Computed values

[DFT-PBEsol] antiperovskite SrPt3P: phonon-limited resistivity at 300 K = 74.7 μΩ cm
[r2SCAN+rVV10] CsAu [Pm-3m, No. 221]: volume = 36.8 Å³ per atom; vs observed: volume 38.71 Å³/atom (diffraction)
[DFT-PBEsol] VRuOsGa [F-43m, No. 216]: phonon-limited resistivity at 300 K along the best direction = 22.25 μΩ cm, ratio of the highest to the lowest resistivity by direction = 1.00, phonon-limited resistivity at 77 K by Ziman's formula = 2.97 μΩ cm, rise of the phonon-limited resistivity with temperature at 300 K = 0.37 % per K, Drude lifetime of the electrons at 300 K = 24.3 fs, plasma energy in PBEsol = 3.01 eV
[r2SCAN+rVV10] K2TiCl6 [I4/m, No. 87]: formation energy = -2.15 eV per atom; vs observed: K2TiCl6 (Fm-3m): formation enthalpy -1747 kJ/mol